DFT results

HISS predicts that the Hf-In compound Hf3In (Fmmm) has a volume of 22.0 Å³ per atom.
MACE-MPA-0 (machine-learned potential) predicts that Hf4C3N (Cmmm) has a volume of 12.3 Å³ per atom.
DFT-PBEsol predicts that CuK2F2Br2 (C2/m) has a volume of 22.0 Å³ per atom.
r2SCAN-L gives the ruthenium germanide RuGe2 (I4/mcm) a volume of 15.8 Å³ per atom.
PET-OMAD-S (machine-learned potential) predicts that the indium gallium selenide InGaSe2 (R-3m) has a volume of 22.5 Å³ per atom.
hybrid DFT (HSE06) predicts that α-Ti (P63/mmc) (+2% uniaxial strain along [0001]) has a volume of 17.4 Å³ per atom. As measured, unstrained Ti (P63/mmc) has a volume of 17.66 Å³/atom (diffraction).
DFT (r2SCAN) predicts that the scandium indium nitride Sc5InN6 (Pmmm) has a volume of 11.7 Å³ per atom.
SevenNet-0 (machine-learned potential) gives LaMgNO (Pmc2_1) a volume of 16.7 Å³ per atom.